DFT results

MnSi2(P2O7)3 (P21/c, monoclinic) by r2SCAN+U → bulk elastic modulus 80 GPa
LaY3N4 (P4/nmm, tetragonal) by r2SCAN meta-GGA → formation energy from the elements -1.81 eV/atom
chalcopyrite ZnGeP2 by r2SCAN meta-GGA → volume per atom 19.9 A^3/atom [measured: volume = 20.05 Å³/atom (diffraction)]
HfFeAl (Cmcm, orthorhombic) by r2SCAN meta-GGA → bulk elastic modulus 133 GPa